Task: estimate the evGW0 result for Zn2AlO2N in Cmc21.
Answer: calculated E_gap 4.21 eV

Task: estimate the HSE06 result for MgCu₂SiTe₄ in I4̄, No. 82.
Answer: calculated E_gap 1.37 eV

Q: What does HSE06 give for Bi₂PbTeSe₃ in P2₁/m, No. 11?
A: The calculated E_gap is 1.10 eV.

Task: estimate the HSE06 result for HfMg₂S₄ in Pnma, No. 62.
Answer: calculated E_gap 3.41 eV

Q: What does G0W0 with spin-orbit coupling give for B-tantalum pentoxide?
A: The calculated E_gap is 4.97 eV.
Experiment gives Ta2O5 (phase not stated) a band gap of 3.9 eV.

Task: estimate the HSE06 result for SnGa₄Sb₂S in I4̄2m, No. 121.
Answer: calculated E_gap 0.74 eV

Task: estimate the HSE06 result for In₆Se₇ in P2₁/m, No. 11.
Answer: calculated E_gap 0.32 eV
When In6Se7 (P21/m) is measured, the band gap is 0.73 eV (300 K, microtransmittance).

Q: What does PBE0 give for Hg₂MgS₃ in Imm2, No. 44?
A: The calculated E_gap is 2.13 eV.

Task: estimate the G0W0 with spin-orbit coupling result for GaInBr₄ in P2/c, No. 13.
Answer: calculated E_gap 4.80 eV

Q: What does rev-vdW-DF2 give for S₇F₄₈As in Im3̄m, No. 229?
A: The calculated E_gap is 0.00 eV.

Q: What does r2SCAN give for Pd₂Mn in I4/mmm, No. 139?
A: The calculated E_gap is 0.00 eV.

Task: estimate the HSE06 result for YLiSiO₄ in Pnma, No. 62.
Answer: calculated E_gap 6.63 eV

Q: What does HSE06 give for CdKAs in P6₃/mmc, No. 194?
A: The calculated E_gap is 0.49 eV.

Task: estimate the HSE06 result for In₃SbS₂ in Cmc2₁, No. 36.
Answer: calculated E_gap 0.80 eV

Q: What does r2SCAN+rVV10 give for calcium orthogermanate (Ca₂GeO₄) in Pnma, No. 62?
A: The calculated E_gap is 4.27 eV.

Task: estimate the DD-RSH-CAM with spin-orbit coupling result for SnBe₂GeP₄ in I4̄, No. 82.
Answer: calculated E_gap 1.66 eV